First-principles data

formula; space group; system; measured; method; remark; result
Sn3Ge2Si; P3m1; -; -; PBE; doubtful; N(E) within ~0.4 eV of EF 0.068 states/eV per atom
Au2In3Sn; R3m; neutral Sn-on-In antisite (site 2 of 3), 24-atom cell; -; PBE+D3; -; N(E) within ~0.4 eV of EF 0.357 states/eV per atom
Bi2 Mn1 Te4; R3̄m, rhombohedral; -; a = 4.324, c = 40.888 Å (295 K, X-ray powder diffraction); PBE+D3(BJ); -; "lattice constant a 4.280 Å; c 40.34 Å; density ρ 7.655 g cm⁻³; avg. NN distance rNN 2.975 Å; average spacing between adjacent layers 13.45 Å"
TaVRu2; P4/mmm; (110) surface, 8.3 Å film; -; PBEsol; -; "avg. NN distance rNN 2.554 Å; slab thickness d between the centres of the outermost atoms 6.341 Å; shortest interatomic distance 2.454 Å"
anti-Th3P4-type La₄Sb₃; -; -; -; r²SCAN; -; N(E) within ~0.4 eV of EF 0.925 states/eV per atom
Al2 N1 P1(101̄0) surface; R3̄m, rhombohedral; 4.5 Å thin film; -; PBEsol; -; vacuum work function 4.4 eV
InGa2Al2As5; R3m; -; -; PET-MAD-S 1.6+D3(BJ) (machine-learned potential); -; lowest optical phonon frequency at Γ (imaginary shown as negative) 39.63 cm⁻¹
C1 Pb1 Si1 Te1; -; two-dimensional (2D) nanosheet; -; PBEsol; doubtful; valence band maximum below the vacuum level 4.3 eV
Ge1 O7 Sc2 Si1; Cm, monoclinic; N_{O} defect (site 3 of 5), 4.76% N doping; -; r²SCAN; -; "lattice constant a 6.570 Å; lattice parameter b 8.641 Å; c 4.835 Å; average of the 2 shortest interatomic distances from the doping site 1.728 Å; atomic volume change ΔΩ/Ω0 0.791 %"
ZrNbO4; P-4m2; -; -; PBE; doubtful; N(E) within ~0.4 eV of EF 0.509 states/eV per atom
H5As3O10; P-1; -; (As2O5)3(H2O)5 (phase not stated): formation enthalpy -4248.4 kJ/mol (298 K); r²SCAN; doubtful: it includes the strain energy of another functional's geometry; formation energy -1.2 eV/atom
Ru1 Si1; P4/mmm, tetragonal; Pd_{Ru} defect, doped at 1 in 16, biaxially strained by -0.8% in the (001) plane; -; PBEsol; -; N(E) within ~0.4 eV of EF 0.266 states/eV per atom
Li4C2PN3; Amm2; (110) surface, 6.0 Å film; -; PBEsol; -; "avg. NN distance rNN 1.586 Å; slab thickness d between the centres of the outermost atoms 5.373 Å; shortest interatomic distance 1.218 Å"
In2PSb; R3m; -; -; PBE; -; formation energy -0.1 eV/atom
Sc2GaAlO6; R3; Pb substituting for Sc (site 1 of 2), 1 in 8; -; AM05; doubtful: it includes the strain energy of another functional's geometry; ΔE_sub 7.9 eV
Pt2ZnAg; P4/mmm; neutral Zn-on-Pt antisite, 32-atom cell; -; PBEsol; -; N(E) within ~0.4 eV of EF 0.397 states/eV per atom
Hg1 Mg1 Se4 Zn2; Pmm2, orthorhombic; -; -; PBE; -; Debye temperature ΘD from the average sound velocity 216.7 K
Bi1 Br2 Cd2 O4 Y1; Pm, monoclinic; S_{Br} defect (2-fold site), 25% S doping; -; PBEsol; -; "total spin moment per cell 1 μB; highest spin magnetic moment among all atomic sites 0.370 μB"
Al4 Ga1 P5; I4̄, tetragonal; neutral Vac_{P} defect (next to 4 Al), 30 atoms per supercell; -; LDA; -; "calculated largest eigenvalue gap in the neighborhood of the Fermi level 1.152 eV; calculated HOMO-LUMO gap 0.000 eV"
In1 Sb1; -; (100) surface slab, ca. 8 Å thick; -; PBEsol; -; vacuum work function 4.5 eV
As1 F6 Rb1(112̄0) surface; R3̄, rhombohedral; 11.4 Å thin film; -; LDA; -; electron affinity χ 4.2 eV
Al2 As2 Ga3 P3; Cm, monoclinic; S_{As} defect (next to 3 Al and 1 Ga), site fraction 1/6; -; PBE; -; "lattice constant a 13.19 Å; lattice parameter b 3.935 Å; c 9.665 Å; average of the 4 shortest interatomic distances from the doping site 2.467 Å; atomic volume change ΔΩ/Ω0 -0.581 %"
Ge1 N8 Si5; I4̄, tetragonal; -; -; PBEsol+D3(BJ); -; "calculated largest eigenvalue gap in the neighborhood of the Fermi level 3.612 eV; calculated HOMO-LUMO gap 3.612 eV"
Nb1 P2 Ta1; Cm, monoclinic; W_{Nb} defect (site 1 of 3), site fraction 1/9; -; PBEsol; -; N(E) within ~0.4 eV of EF 0.220 states/eV per atom
Cl3 Co1 Na1; Cmcm, orthorhombic; Pb_{Na} defect, site fraction 1/6; -; LDA; -; "total spin moment per cell 17 μB; highest spin magnetic moment among all atomic sites 2.310 μB"
Mg1 S4 Se1 Zn4; R3m, rhombohedral; -; -; PBEsol; -; atomic volume 20 Å³ per atom
Ag2Se; P212121; (100) surface, 4.5 Å film; -; LDA; -; valence band maximum below the vacuum level 5.8 eV
Ga2 In1 N3; P3m1, trigonal; -; -; PBE; -; "lattice constant a 3.335 Å; c 16.41 Å"
As1 F6 Na1(001) surface; Fm3̄m, cubic; 12.1 Å thin film; -; PBEsol; -; γ_surf 0.1 J/m²
CdZnGa4O8; F-43m; Ni substituting for Ga, 1 in 8; -; LDA; -; "total spin moment per cell 1 μB; highest spin magnetic moment among all atomic sites 0.713 μB"
Pt8 Ti1(001) surface; I4/mmm, tetragonal; 3.9 Å thin film; -; CHGNet 0.3.0 (machine-learned potential); -; γ_surf 1.3 J/m²
B1 LaP(001) surface; -; 12.0 Å thin film; -; PBEsol; doubtful; N(E) within ~0.2 eV of EF 0.056 states/eV per atom